Computed values

PET-OMat-S (machine-learned potential) predicts that Mg2RuFeO6 in R3 (R3 order with 100% unlike pairs) has a V/N of 10.6 Å^3/atom. r2SCAN predicts that orthorhombic AlIr6Mg5 in Immm has a V/N of 14.5 Å^3/atom. SevenNet-0 (machine-learned potential) gives rhombohedral Cd2Pb3Se5 in R-3m (-1% axial strain in the [11-20] direction) a V/N of 27.3 Å^3/atom. HSE06 gives Cs2MgH4 in I4/mmm a V/N of 19.8 Å^3/atom. In experiments on Cs2MgH4 (Pnma), the volume is 23.59 Å³/atom (diffraction). PET-MAD-S 1.6 (machine-learned potential) predicts that monoclinic InScY6N8 in P2/m has a V/N of 14.0 Å^3/atom. PBEsol predicts that monoclinic CdAu2Te2 in P2_1/m has a V/N of 23.7 Å^3/atom. PET-OMAD-S+D3(BJ) (machine-learned potential) predicts that monoclinic Ga2Sr3As4 in C2/c ((100) biaxial strain, ε = +0.8%) has a V/N of 25.5 Å^3/atom. PET-MAD-S 1.6 (machine-learned potential) predicts that Ta4AuC2As in P-6m2 (-0.8% biaxial strain in the (0001) plane) has a V/N of 14.4 Å^3/atom.